Compound & Symmetry & experiment & Functional & Remark & Magnetic moment [μ_B/atom] \\
\hline
YBi(PO4)2 & I-4m2 & - & r2SCAN & - & 0.00 \\
NaCaBe2(BO3)2F & Cc & - & r2SCAN & - & 0.00 \\
Ca3MgTe4 & Cmmm & - & r2SCAN & - & 0.00 \\
Mg2Fe3Ga & P6_3/mmc & - & r2SCAN & - & 0.00 \\
Ti3SiN & Cmcm & - & r2SCAN & - & 0.00 \\
(NH4)2S5 & P21/c & - & r2SCAN+rVV10 & - & 0.00 \\
LiCaLaH6 & P3 & - & r2SCAN & - & 0.00 \\
Mn6Co5Ge & Cmmm & - & r2SCAN & - & 2.21 \\
BaNi2(AsO4)2 & R-3 & - & r2SCAN+U & - & 0.00 \\
Ti4O7 & P1 & - & r2SCAN+U & - & 0.00 \\
BaTe4O9 & C2/c & - & r2SCAN & - & 0.00 \\
La3SiN & Pnma & - & r2SCAN & - & 0.14 \\
Li2CN2 & I4/mmm & - & r2SCAN & - & 0.00 \\
Ba2Ca2P2O & I4/mmm & - & r2SCAN+rVV10 & - & 0.00 \\
Li5TiAs3 & P2_1/c & - & HSE06 & - & 0.00 \\
YCu2Ge2 & I4/mmm & - & r2SCAN & - & 0.00 \\
La4Ir6O19 & I23 & - & r2SCAN & - & 0.07 \\
quadruple perovskite LaCu3Fe4O12 & - & - & r2SCAN & - & 0.70 \\
Pt5SiSb & P4/mmm & - & r2SCAN+rVV10 & - & 0.00 \\
cristobalite-type BAsO4 & - & - & r2SCAN & - & 0.00 \\
ZrNi3P2 & C2/m & - & r2SCAN & - & 0.00 \\
Th6Mn23-type Hf6Co23 & - & saturation moment per atom 0.523 μB (Th6Mn23 type) & r2SCAN & - & 1.15 \\
BaS2 & C2/c & - & r2SCAN+rVV10 & - & 0.00 \\
NaBaBi & P-62m & - & r2SCAN & - & 0.00 \\
Rb2AgVCl6 & I4/m & - & HSE06 & the magnetic order is undecided & 0.00 \\
beta-TeO3 & - & - & r2SCAN+rVV10 & - & 0.00 \\
SrAg9Al2 & I4_1/amd & - & r2SCAN & - & 0.00 \\
Th2S3-type Ti2O3 & - & - & r2SCAN+U & - & 0.00 \\
LiNi3AlO5 & Cm & - & HSE06 & - & 0.00 \\
LiAl(PO4)(OH) & P-1 & - & r2SCAN & - & 0.00 \\
FeAu3 & P4/mmm & FeAu3 (alloy, Fm-3m): saturation moment per atom 0.725 μB & r2SCAN & - & 0.00 \\
cubic antiperovskite Sr3SnO & - & - & r2SCAN+rVV10 & - & 0.00 \\